Crystal & Space group & System & Theory & Remark & Highest optical phonon frequency at Γ [cm^-1] & observed \\
\hline
K$_3$BaSe$_2$I & P4/mmm, no. 123 & - & PBEsol & without LO-TO splitting & 158 & - \\
thallium lead triiodide & Pm$\bar{3}$m, no. 221 & - & rVV10 & without LO-TO splitting & 98 & - \\
ordered ScTeCl$_{0.5}$I$_{0.5}$ & P3m1, no. 156 & - & PET-OMAD-S+D3(BJ) (machine-learned potential) & without LO-TO splitting & 289 & - \\
rock salt scandium(III) nitride & - & +3.38% shear strain between [110] and [001] & PBEsol & without LO-TO splitting & 312 & ScN (Fm-3m): highest zone-centre phonon 340.7 cm⁻¹ (film, spectroscopic ellipsometry) \\
Ru$_2$Ni$_5$Ge$_2$Si$_2$ & P3m1, no. 156 & - & MACE-MPA-0 (machine-learned potential) & without LO-TO splitting & 366 & - \\
CdI2-type manganous iodide & - & at 6 GPa & LDA & not the ground state; without LO-TO splitting & 217 & - \\
R8 Si & R-3 & -1% biaxial strain in the (0001) plane & SCC-DFTB (tight binding) & without LO-TO splitting & 492 & unstrained Si (Fd-3m): highest zone-centre phonon 520 cm⁻¹ (Raman scattering) \\
AlN & Fm-3m & +1% uniaxial strain along [111] & MEAM (force field) & without LO-TO splitting & 438 & AlN (F-43m): highest zone-centre phonon 646 cm⁻¹ (film, infrared spectroscopic ellipsometry) \\
manganese zinc telluride (MnZnTe$_2$) & P$\bar{3}$m1, no. 164 & - & MACE-MPA-0 (machine-learned potential) & without LO-TO splitting & 143 & - \\
CrTiNbN3 & P3m1 & - & PET-OMat-S (machine-learned potential) & without LO-TO splitting & 567 & - \\
ordered CdSe$_{0.5}$Te$_{0.5}$ & R3m, no. 160 & - & bond-order (force field) & without LO-TO splitting & 215 & - \\
wurtzite ZnS & P63mc & +2.4% biaxial strain in the (0001) plane, other dimensions held & PBE & without LO-TO splitting & 307 & unstrained ZnS (F-43m): highest zone-centre phonon 277 cm⁻¹ (Raman scattering at room temperature) \\
L12 PdFe$_3$ & - & - & MACE-MPA-0 (machine-learned potential) & without LO-TO splitting & 195 & - \\
calcium titanium manganese oxide (Ca$_2$TiMnO$_6$) & P4/mmm, no. 123 & - & PET-OMat-S (machine-learned potential) & not the ground state; without LO-TO splitting & 722 & - \\
B2 TiRu & - & at 3 GPa & MACE-MPA-0 (machine-learned potential) & without LO-TO splitting & 216 & - \\
tungsten(IV) selenide & - & two-dimensional crystal & PBE & without LO-TO splitting & 299 & - \\
Mg3NCl3 & Pm-3m & - & PET-OMat-S (machine-learned potential) & without LO-TO splitting & 337 & - \\
ordered Sc$_{0.8}$Ga$_{0.2}$N & I4/m, no. 87 & - & MACE-MPA-0 (machine-learned potential) & without LO-TO splitting & 552 & - \\
BaTiO3 & Amm2 & at 2.5 GPa & PBEsol & without LO-TO splitting & 509 & BaTiO3 (Amm2) at ambient pressure: highest zone-centre phonon 532 cm⁻¹ (Raman scattering) \\
Co2GaAl & P4/mmm & +2% biaxial strain in the (110) plane & PBE & without LO-TO splitting & 338 & - \\
RbYOSe & Pmm2, no. 25 & - & MACE-MPA-0 (machine-learned potential) & doubtful: it relaxed to a cell whose proportions differ from the given one's by over 8%; without LO-TO splitting & 391 & - \\
Sr2MgWO6 & I4/m & +2% biaxial strain in the (001) plane, other dimensions held & PET-OMat-S (machine-learned potential) & without LO-TO splitting & 785 & unstrained Sr2MgWO6 (I4/m): highest zone-centre phonon 857 cm⁻¹ (powder, Raman) \\
indium aluminum oxide (InAlO$_3$) & C2/m, no. 12 & - & SevenNet-0+D3(BJ) (machine-learned potential) & without LO-TO splitting & 760 & - \\
CaH2O2 & - & sheet, +3% biaxial strain in its plane & r2SCAN & without LO-TO splitting & 3860 & - \\